CoPtN (P4/mmm) by DFT (r2SCAN) => E_f 0.32 eV per atom
In4ZrSe6 (P-3m1) by r2SCAN+rVV10 => shear modulus G 17 GPa, elastic modulus 42 GPa
HfTi3N2 (Amm2), (010) surface by r2SCAN+rVV10 => surface energy per unit area 2.61 J/m^2
Pa2SnO6 (P-1) by DFT (r2SCAN) => shear modulus G 50 GPa, elastic modulus 131 GPa
SbB7O12 (P-1) by DFT (r2SCAN) (remark: with most of the surface rearranged) => weighted surface energy γ̄ (Wulff shape) 0.29 J/m^2, fraction of the Wulff shape covered by the predominant {hkl} family 39 %, equilibrium crystal shape (ECS) flatness 1.47, particle elongation (Gibbs–Wulff construction) 1.5, sphericity (Wulff construction) 0.77, 5 nm particle formation energy -2.342 eV per atom
La3AsSe3 (R3c) by DFT (r2SCAN) => E_f -2.21 eV per atom
LuCuSe2 (Pnma), (0 1 1) facet by DFT (r2SCAN) => surface energy per unit area 0.48 J/m^2
La3Sb2Te3 (P63/mcm) by DFT (PBEsol) => K0 49 GPa
ZnBeS2 (Pmc21) by hybrid DFT (HSE06) => calculated minimum direct energy gap 4.46 eV, density 3.39 g/cm^3, ΔE vs. competing phases 31 meV atom⁻¹
Zn2InTaN4 (I-42m) by r2SCAN+rVV10 => E_f -0.58 eV per atom
Nd2SmPa3O12 (Imma) by DFT (r2SCAN) => shear modulus G 76 GPa, elastic modulus 203 GPa
Si2O3Cl2 (C2) by r2SCAN+rVV10 => volume 20.0 Å³ per atom; vs expt.: Si2O3Cl2 (R-3): volume 20.34 Å³/atom (291 K, diffraction)